PBEsol+D3 gives SrSiF6 [Fm-3m] a volume of 17 Å³ per atom.
HSE06 predicts that Cs2ZrBr5I [I4mm] has a volume of 40 Å³ per atom.
r2SCAN+rVV10 predicts that ordered Sn0.4375Ge0.375Si0.1875 [Pm] has a volume of 27 Å³ per atom.
PET-OMAD-S (machine-learned potential) predicts that Sc2SnTe [C2/m] has a volume of 25 Å³ per atom.
PET-OMAD-S (machine-learned potential) gives ordered Ga0.125Al0.875Sb [P3m1] a volume of 29 Å³ per atom.
PBEsol gives CaAg4P2 [Cmmm] (+0.8% biaxial strain in the (001) plane) a volume of 18 Å³ per atom.
r²SCAN gives LaLuCu2O2Se2 [P4mm] (biaxial ε_∥ = +1%, (100) plane) a volume of 17 Å³ per atom.
Measurements on unstrained AgP2 (P21/c) find a volume of 18.76 Å³/atom (diffraction). PBEsol gives AgP2 [P21/c] (-1% biaxial strain in the (100) plane) a volume of 18 Å³ per atom.
EAM (force field) gives TiTaWAl [F-43m] a volume of 18 Å³ per atom.
PBEsol predicts that AgIn3Sb2Te2 [P-4m2] (+3% biaxial strain in the (001) plane) has a volume of 35 Å³ per atom.
In the lab, unstrained AgTaO3 (R3c) shows a volume of 12.10 Å³/atom (diffraction). PET-OMAD-S (machine-learned potential) predicts that AgTaO3 [C2/m] (-1.6% biaxial strain in the (010) plane) has a volume of 14 Å³ per atom.
MS1 predicts that Li4ZnN2 [R-3m] has a volume of 10 Å³ per atom.
As measured, VRh (P4/mmm) has a volume of 13.58 Å³/atom (diffraction). PBEsol gives VRh [Pm-3m] a volume of 14 Å³ per atom.
AM05 predicts that AuPd [Pmmn] has a volume of 16 Å³ per atom.
PET-OMAD-S (machine-learned potential) predicts that MgPb2S3 [P3m1] has a volume of 29 Å³ per atom.
r²SCAN gives Ta2VMo [Fm-3m] a volume of 16 Å³ per atom.